Volume: calculated and measured

### fcc Fe (Fm-3m)
| source | value | notes |
|---|---|---|
| PBE+D2 | 9.895 Å³/atom | calculated |
| PBEsol | 9.898 Å³/atom | calculated |
| PBE | 10.65 Å³/atom | calculated |
| LDA | 9.592 Å³/atom | calculated |
| MS2 | 11.88 Å³/atom | calculated |
| PBE+rVV10L | 10.44 Å³/atom | calculated |
| MACE-MPA-0 (machine-learned potential) | 10.29 Å³/atom | calculated |
| r2SCAN | 12.14 Å³/atom | calculated |
| lab | 11.58 Å³/atom | diffraction |
| lab | 11.89 Å³/atom | diffraction |

### brannerite-type CdV2O6 (C2/m)
| source | value | notes |
|---|---|---|
| PET-MAD-S 1.6 (machine-learned potential) | 11.88 Å³/atom | calculated |
| r2SCANh | 11.88 Å³/atom | calculated |
| AM05 | 11.79 Å³/atom | calculated |
| r2SCAN | 11.92 Å³/atom | calculated |
| LDA | 11.31 Å³/atom | calculated |
| PBEsol | 11.78 Å³/atom | calculated |
| optB88-vdW | 12.01 Å³/atom | calculated |
| r2SCAN+rVV10 | 11.7 Å³/atom | calculated |
| lab | 12.01 Å³/atom | diffraction |

### antiperovskite Mn4N
| source | value | notes |
|---|---|---|
| LDA | 9.667 Å³/atom | calculated |
| r2SCAN | 12.54 Å³/atom | calculated |
| HSE06 | 13.52 Å³/atom | calculated |
| r2SCAN+rVV10 | 12.48 Å³/atom | calculated |
| PBEsol | 10.01 Å³/atom | calculated |
| HISS | 13.83 Å³/atom | calculated |
| PBE | 10.6 Å³/atom | calculated |
| MS-B86bl | 12.41 Å³/atom | calculated |
| lab | 11.57 Å³/atom | diffraction |

### AcOCl (P4/nmm)
| source | value | notes |
|---|---|---|
| HSE06 | 21.44 Å³/atom | calculated |
| rev-vdW-DF2 | 21.26 Å³/atom | calculated |
| MACE-MPA-0+D3(BJ) (machine-learned potential) | 20.51 Å³/atom | calculated |
| MACE-MPA-0 (machine-learned potential) | 21.84 Å³/atom | calculated |
| r2SCAN+rVV10 | 21.23 Å³/atom | calculated |
| PBEsol | 20.78 Å³/atom | calculated |
| LDA | 20.22 Å³/atom | calculated |
| r2SCAN | 21.57 Å³/atom | calculated |
| lab | 21.31 Å³/atom | diffraction |

### CsBiF6 (R-3)
| source | value | notes |
|---|---|---|
| SevenNet-0 (machine-learned potential) | 20.76 Å³/atom | calculated |
| PBE0 | 20.53 Å³/atom | calculated |
| r2SCAN | 18.71 Å³/atom | calculated |
| PBEsol | 19.01 Å³/atom | calculated |
| LDA | 16.49 Å³/atom | calculated |
| PBE | 20.79 Å³/atom | calculated |
| HSE06 | 20.53 Å³/atom | calculated |
| SevenNet-l3i5 (machine-learned potential) | 20.61 Å³/atom | calculated |
| lab | 18.78 Å³/atom | diffraction |

### Ce2Zn5Pb (Cmcm)
| source | value | notes |
|---|---|---|
| r2SCAN | 21.29 Å³/atom | calculated |
| lab | 21.64 Å³/atom | 200 K, diffraction |

### C4H5ErN2O7S (P21/c)
| source | value | notes |
|---|---|---|
| r2SCAN+rVV10 | 9.96 Å³/atom | calculated |
| lab | 10.30 Å³/atom | 293 K, diffraction |

### Ba3Nb6Si4O26 (P-62m)
| source | value | notes |
|---|---|---|
| r2SCAN | 14.03 Å³/atom | calculated |
| lab | 14.04 Å³/atom | diffraction |
| lab | 14.19 Å³/atom | diffraction |

### Sr5V3O12Cl (P63/m)
| source | value | notes |
|---|---|---|
| r2SCAN | 15.72 Å³/atom | calculated |
| lab | 15.70 Å³/atom | diffraction |

### La3Sn (Pm-3m)
| source | value | notes |
|---|---|---|
| PBEsol | 30.23 Å³/atom | calculated |
| PBE | 32.13 Å³/atom | calculated |
| LDA | 30.27 Å³/atom | calculated |
| PW91 | 32.15 Å³/atom | calculated |
| r2SCAN | 32.14 Å³/atom | calculated |
| PET-OMAD-S (machine-learned potential) | 30.17 Å³/atom | calculated |
| AM05 | 30.48 Å³/atom | calculated |
| MACE-MPA-0 (machine-learned potential) | 32.09 Å³/atom | calculated |
| lab | 33.65 Å³/atom | diffraction |

### C12H22CdCl2N4S2 (P-1)
| source | value | notes |
|---|---|---|
| r2SCAN+rVV10 | 10.37 Å³/atom | calculated |
| lab | 10.82 Å³/atom | 293 K, diffraction |

### YAlSi (Cmcm)
| source | value | notes |
|---|---|---|
| AM05 | 20.98 Å³/atom | calculated |
| HSE06 | 21.84 Å³/atom | calculated |
| PBEsol | 19.16 Å³/atom | calculated |
| PET-OMAD-S (machine-learned potential) | 19.11 Å³/atom | calculated |
| the RPA on the volume (on r2SCAN's orbitals) | 19.45 Å³/atom | calculated |
| LDA | 18.6 Å³/atom | calculated |
| PBE | 19.68 Å³/atom | calculated |
| r2SCAN+rVV10 | 19.46 Å³/atom | calculated |
| lab | 19.57 Å³/atom | diffraction |

### C3H2F6O4S2 (P21)
| source | value | notes |
|---|---|---|
| HSE06+D3 | 12.73 Å³/atom | calculated |
| r2SCAN+D3(BJ) | 12.37 Å³/atom | calculated |
| rVV10 | 12.4 Å³/atom | calculated |
| MACE-MPA-0+D3(BJ) (machine-learned potential) | 13.59 Å³/atom | calculated |
| lab | 13.13 Å³/atom | 294 K, diffraction |

### W3O6(P2O7) (Pnma)
| source | value | notes |
|---|---|---|
| r2SCAN+rVV10 | 13.59 Å³/atom | calculated |
| lab | 13.77 Å³/atom | diffraction |

### Sc2(SO4)3 (R-3c)
| source | value | notes |
|---|---|---|
| HSE06 | 14.87 Å³/atom | calculated |
| r2SCAN+rVV10 | 14.47 Å³/atom | calculated |
| r2SCAN | 14.85 Å³/atom | calculated |
| lab | 14.46 Å³/atom | diffraction |

### Ag2In2GeSe6 (Cc)
| source | value | notes |
|---|---|---|
| PBE | 27.8 Å³/atom | calculated |
| PBE0 | 27.23 Å³/atom | calculated |
| SCAN | 26.6 Å³/atom | calculated |
| HSE06 | 27.31 Å³/atom | calculated |
| PBE+D3 | 25.74 Å³/atom | calculated |
| revTPSS | 26.22 Å³/atom | calculated |
| r2SCAN | 26.87 Å³/atom | calculated |
| PBEsol | 25.55 Å³/atom | calculated |
| lab | 25.76 Å³/atom | diffraction |